Calculated properties

GeS2 (space group Fdd2, orthorhombic)
functional: r2SCAN
remark: doubtful: two programs disagree under PBEsol
lattice constant c: 7.825 Å
observed: a = 11.66, b = 22.34, c = 6.86 Å (diffraction, on the paper's own axes)

MoW2N6 (space group C222)
functional: r²SCAN+D3(BJ)
remark: doubtful
hole mass (harmonic mean over directions): 0.775 m_e